Formula, Space group, Case, Method, Remark, Result, expt.
W3TiS4Te4, Pm, -, vdW-DF-C09, doubtful: it includes the strain energy of another functional's geometry, energy of formation -0.6 eV per atom, -
AsCa₂Hg₂Sb, "P4mm, #99", -, PET-OMat-S (machine-learned potential), -, volume 32 Å³ per atom, -
MoTe₄W, -, "ultrathin sheet, biaxially strained in plane by +1.6%", DFT (PBE), -, "hole mass (harmonic mean over directions) 0.493 m_e; energy relative to the unstrained cell 5.847 meV/atom; mean in-plane stress, positive in tension 1.556 N/m", -
delafossite CuInO₂, "R3̄m, #166", -0.5% (101̄0) biaxial strain, DFT (PBEsol), -, lowest optical phonon at the zone centre (negative if imaginary) 122.6 cm⁻¹, -
Hg₂SeTe, "R3m, #160", -, DFT (PBEsol), -, lattice constant a 4.474 Å; lattice constant c 21.90 Å; density 7.974 g/cm³; mean distance to the nearest neighbour 2.695 Å; shortest distance from Se to its first shell of neighbours 2.645 Å; longest distance from Se to its first shell of neighbours 2.705 Å, -
MgSeO4, Cmcm, on the lattice of MnSeO4, DFT (PBEsol), -, mean distance to the nearest neighbour 1.718 Å; mean distance from the Mg site to its 6 nearest neighbours 2.153 Å, -
Mn2NiGaN, P4/mmm, -, vdW-DF-cx, -, energy of formation -0.4 eV per atom, -
B2 TiOs, Pm-3m, -, PW91, -, volume 15 Å³ per atom, volume 14.61 Å³/atom (diffraction)
anatase TiO2, I41/amd, -1% biaxial strain in the (110) plane, GFN1-xTB (tight binding), -, lowest optical phonon at the zone centre (negative if imaginary) -64.47 cm⁻¹, -
half-Heusler TiCoSb, F-43m, at 6 GPa, LDA+U+SOC, -, hole mass (harmonic mean over directions) 0.816 m_e, "TiCoSb (half-Heusler C1b, F-43m) at ambient pressure: hole mass 1.9 m_e (single crystal, heavy holes, ARPES)"
Cd₄NaP₃, "R3̄m, #166", -, DFT (PBEsol), -, energy of formation -0.1 eV per atom, -
GeMgN₂, "P3m1, #156", -1.5% (0001) biaxial strain, DFT (PBEsol), -, lowest optical phonon at the zone centre (negative if imaginary) 146.9 cm⁻¹, -
BrFSr, "P6₃/mmc, #194", -, revPBE, -, volume 25 Å³ per atom, -
CGePb₂, "P3m1, #156", -, PET-OMat-S (machine-learned potential), without LO-TO splitting, top optical phonon 574 cm⁻¹, -
CoFe₉Pt₂, "P2/m, #10", -, DFT-LDA, -, density of states within about 0.4 eV of the Fermi level 1.033 states/eV per atom; spin polarisation near the Fermi level -31.53 %; largest spin moment on one atom 2.616 μB, -
CdSb₄SnTl₂, "Cm, #8", -, PET-OMAD-S (machine-learned potential), without LO-TO splitting, top optical phonon 176 cm⁻¹, -
MoN, "P6₃/mmc, #194", -, r2SCAN+D3(BJ), -, density of states within about 0.2 eV of the Fermi level 0.348 states/eV per atom; energy relative to the P63mc structure 12.00 meV/atom, -
wurtzite InP, "P6₃mc, #186", "under biaxial strain of +2% in the (0001) plane, other dimensions fixed", DFT (PBEsol), -, mean distance to the nearest neighbour 2.569 Å; shortest distance from In to its first shell of neighbours 2.569 Å; longest distance from In to its first shell of neighbours 2.577 Å, -
tetragonal BaO₃Ti, "P4mm, #99", -, DFT (PBEsol), doubtful: it includes the strain energy of another functional's geometry, energy relative to the Pm-3m structure -3.11 meV/atom, -
SrAl2HfO6, R32, -, MACE-MPA-0+D3(BJ) (machine-learned potential), -, volume 10 Å³ per atom, -
BaPb₄Sr₃, "Cm, #8", +1% (001) biaxial strain, DFT-LDA, -, density of states within about 0.2 eV of the Fermi level 0.459 states/eV per atom, -
Cu3Au-type Pt₃Sn, -, -, PET-OMat-S (machine-learned potential), -, volume 17 Å³ per atom, volume 16.00 Å³/atom (diffraction)
In2Ag3Sn2, C2/m, -, PET-OMat-S (machine-learned potential), without LO-TO splitting, top optical phonon 142 cm⁻¹, -
rocksalt CaO, -, -, revPBE, -, calculated smallest direct gap 4.110 eV, "smallest direct gap 6.88 eV (NaCl structure, 2 K, at X)"